HgBiOTe (space group Cmme), at 1.5 GPa | r2SCAN | softest optical mode frequency at q = 0 (negative if unstable): -61.93 cm^-1
GeZr₃C₃Sn (space group Pmm2) | HLE17 | average DOS within approximately ±0.2 eV of the Fermi level: 0.457 states/eV per atom
gamma-TiCu (space group P4/nmm), +1.5% biaxial strain in the (110) plane | HSE06 | computed band gap Eg: 0.00 eV
V2H (space group I41/amd) | r2SCAN | heat of formation: -0.18 eV per atom
Pd₂Ni₄AgAuSn₄ (space group Immm) | BEEF-vdW | average DOS within approximately ±0.4 eV of the Fermi level: 0.563 states/eV per atom | formation energy referenced to the Cmmm phases of PdNi₂AgSn₂ and PdNi₂AuSn₂: 0.221 meV/atom
ScZn₂SbS₃O₃ (space group P1) | r2SCAN+rVV10 | computed band gap Eg: 1.31 eV
B₅N₂As₂Sb (space group R3m) | GFN1-xTB (tight binding) (remark: doubtful: the cell is unstable against strain in DFT) | elastic stiffness constant C11: 144.5 GPa | elastic stiffness constant C12: 292.0 GPa | elastic stiffness constant C13: 93.97 GPa | elastic stiffness constant C33: 440.7 GPa | elastic stiffness constant C44: 84.42 GPa
MgLaAu2Zn2 (space group P-3m1) | r2SCAN | a-axis lattice constant: 4.486 angstrom | c-axis lattice parameter: 7.053 angstrom | volumetric mass density: 9.295 g/cm³ | mean distance to the closest neighbouring atom: 2.765 angstrom
SrHfP2O8 (space group P-3) | HISS+SOC | elastic stiffness constant C13: 29.16 GPa | elastic stiffness constant C33: 89.95 GPa | elastic stiffness constant C44: 49.62 GPa | Hill-averaged Poisson ratio: 0.248 | vL (polycrystal): 5.498 km s⁻¹ | polycrystalline transverse sound velocity: 3.182 km s⁻¹
Cu₂CdVS₂Se₂ (space group Fmm2) | PBEsol+DMFT | maximum dynamically screened moment of a d shell in the paramagnetic state: 1.349 Bohr magnetons | max. instantaneous d moment: 2.120 Bohr magnetons | m*/m_band: 2.428
cubic BaFeO₃ (space group Pm-3m) | HSE06 | cell volume per atom: 12.2 Å³/atom; vs expt.: BaFeO3 (R3m): volume 13.08 Å³/atom (293 K, diffraction)
Hf₃PtSe₈ (space group P-3m1) | HSE06+D3(BJ) | bulk elastic modulus: 48 GPa
LiFeF6 (space group R-3) | LAK (remark: doubtful: it includes the strain energy of another functional's geometry) | heat of formation: -2.32 eV per atom
MgLa₂ZrO₆ (space group R-3) | SCAN | hole effective mass (harmonic mean over directions): 1.148 m_0
Ag₂AsS₃ (space group Imm2), -4.5% biaxial strain in the (100) plane | r2SCAN (remark: without LO-TO splitting) | highest phonon wavenumber at q = 0 (without LO–TO splitting): 390 cm^-1
Sr2AlO3H (space group I4mm), +3% biaxial strain in the (110) plane, other dimensions held | r2SCAN | average in-plane stress (tensile positive): 6.380 GPa
CdGaAsSe (space group R3m) | MACE-MPA-0 (machine-learned potential) | elastic stiffness constant C44: 18.52 GPa | Hill-averaged Poisson ratio: 0.322 | vL (polycrystal): 3.797 km s⁻¹ | polycrystalline transverse sound velocity: 1.948 km s⁻¹ | ΘD (elastic): 217.2 K
InAlP2 (space group I-42d), -3% biaxial strain in the (001) plane | LDA | softest optical mode frequency at q = 0 (negative if unstable): 76.72 cm^-1
Heusler TiNi₂In | HSE06 | softest optical mode frequency at q = 0 (negative if unstable): 103.9 cm^-1
CaMg₂Sb₂O₈ (space group P-3) | MACE-MPA-0 (machine-learned potential) | heat of formation: -2.12 eV per atom
V₃Cu (space group Cmmm) | PET-OMat-S (machine-learned potential) | modulus of rigidity (Hill average): 49.68 GPa | E_VRH: 135.2 GPa | Hill-averaged Poisson ratio: 0.361 | vL (polycrystal): 5.761 km s⁻¹ | polycrystalline transverse sound velocity: 2.685 km s⁻¹ | ΘD (elastic): 382.5 K
BeCdO₂ (space group Pmc2₁) | SevenNet-l3i5 (machine-learned potential) | E − E(Pmn21): -25.84 meV/atom
WMo₂AlC₂ (space group P6₃/mmc) | r2SCAN-L | average DOS within approximately ±0.4 eV of the Fermi level: 0.673 states/eV per atom
sodium tellurate (space group I-42m) | SevenNet-0+D3(BJ) (machine-learned potential) | softest optical mode frequency at q = 0 (negative if unstable): 107.8 cm^-1
Mg₂HfZr₃In₆ (space group I4mm), at 3 GPa | HSE06 | average DOS within approximately ±0.4 eV of the Fermi level: 0.400 states/eV per atom
In₄PAsSb₂ (space group R3m) | LDA | heat of formation: -0.12 eV per atom
Ti₃W₅ (space group Im-3m) | LDA | bulk elastic modulus: 246 GPa
Pt2AgSn (space group Fm-3m) | HSE06 | softest optical mode frequency at q = 0 (negative if unstable): 84.78 cm^-1
Ca₂CuNiIn₄ (space group Amm2) | v2-sregTM | average DOS within approximately ±0.2 eV of the Fermi level: 0.398 states/eV per atom
Si₅GeP₈ (space group Cc) | PBEsol | cell volume per atom: 20.1 Å³/atom
Ba₂AlInO₅ (space group Fmm2) | r2SCAN (remark: doubtful) | hole effective mass (harmonic mean over directions): 2.494 m_0
Sr₂PdH₄ (space group I4/mmm) | r2SCAN | cell volume per atom: 15.0 Å³/atom